Computed values

Formula & Symmetry & System & Functional & Remark & Result & experiment \\
\hline
BN & P63/mmc & started as NiAs type & rev-vdW-DF2 & - & calculated band gap 1.56 eV & BN (hexagonal, P63/mmc): band gap 6.0 eV \\
B1 ScN & - & uniaxially strained by +1% along [001] & AM05 & - & volume 11.2 Å³/atom & unstrained ScN (Fm-3m): volume 10.94 Å³/atom (diffraction) \\
ThNi$_2$P$_2$ & No. 129 & - & SevenNet-l3i5 (machine-learned potential) & - & energy of formation -1.05 eV/atom & - \\
Sn2Ge2Se3Te3 & Cm & - & DFT-LDA & - & volume 25.2 Å³/atom & - \\
B4N3As & Imm2 & - & PBE+D3 & doubtful: it includes the strain energy of another functional's geometry & energy of formation -0.22 eV/atom & - \\
WAl & No. 123 & - & DFT (PBE) & - & energy of formation 0.10 eV/atom & - \\
TaCoAl10 & R-3 & -0.8% biaxial strain in the (0001) plane & EAM (force field) & doubtful: it relaxed to a cell whose proportions differ from the given one's by over 8% & volume 16.1 Å³/atom & - \\
In$_8$P$_5$As$_3$ & No. 6 & - & DFT-LDA & - & volume 25.9 Å³/atom & - \\
RuCo$_2$NiSi$_8$ & No. 47 & biaxial ε$_∥$ = +0.75%, (001) plane & GFN1-xTB (tight binding) & - & energy relative to the unstrained cell 1.093 meV/atom; mean in-plane stress, positive in tension 1.549 GPa & - \\
NbSi$_2$ & No. 191 & - & r2SCAN+rVV10 & doubtful: it includes the strain energy of another functional's geometry & energy relative to the P6422 structure 514.9 meV/atom & - \\
GaAl$_5$As$_6$ & No. 156 & - & DFT-LDA & - & calculated band gap 1.34 eV & - \\
Ru$_2$GeSi & No. 26 & - & MACE-MPA-0 (machine-learned potential) & - & volume 14.4 Å³/atom & - \\
CaHf$_2$O$_5$ & No. 63 & - & DFT (PBE) & doubtful: it includes the strain energy of another functional's geometry & energy of formation -3.48 eV/atom & - \\
MgGeN$_2$ & No. 156 & shear strain of +4.5% between the [1$\bar{1}$00] and [0001] directions & GW (G0W0 from PBE) & - & calculated band gap 1.25 eV & MgGeN2 (Pna21): band gap 4.28 eV (film, optical transmittance) \\
Ag$_2$FCl & No. 123 & - & DFT (PBEsol) & - & lattice constant a 3.722 Å; lattice constant c 5.014 Å; density 6.459 g/cm³; mean distance to the nearest neighbour 2.507 Å & - \\
ScB$_3$N$_4$ & No. 12 & - & r2SCAN+D3(BJ) & - & volume 10.0 Å³/atom & - \\
Hf$_3$NbN$_4$ & No. 12 & biaxial ε$_∥$ = +2.4%, (010) plane & DFT (PBEsol) & - & volume 11.5 Å³/atom & - \\
Zr$_2$N$_2$O & No. 139 & at p = 4.5 GPa & DFT (PBEsol) & - & volume 17.1 Å³/atom & - \\
RuCo$_3$Si$_8$ & No. 65 & at p = 10 GPa & DFT (PBEsol) & - & calculated band gap 0.00 eV & - \\
Nb$_4$IrCu$_3$ & No. 123 & cell parameters taken from Zr$_4$IrCu$_3$ & RPBE & - & density of states within about 0.2 eV of the Fermi level 1.172 states/eV per atom & - \\
TiTa$_2$NbC$_4$ & No. 65 & shear strain of +4.5% between the [100] and [001] directions & r2SCAN meta-GGA & - & calculated band gap 0.00 eV & - \\
CoRu & No. 166 & cell parameters taken from CoFe & DFT-LDA & - & density of states within about 0.2 eV of the Fermi level 0.938 states/eV per atom; mean Fermi velocity 5.673 10⁵ m/s; largest spin moment on one atom 0.000 μB & - \\
SnSi$_3$O$_8$ & No. 160 & - & PBE+D3 & - & hole mass (harmonic mean over directions) 1.965 m_e & - \\
GeSi$_2$N$_4$ & No. 74 & uniaxially strained by -1.2% along [100] & DFT (PBEsol) & - & energy relative to the unstrained cell 2.304 meV/atom; uniaxial stress, positive in tension -6.789 GPa & - \\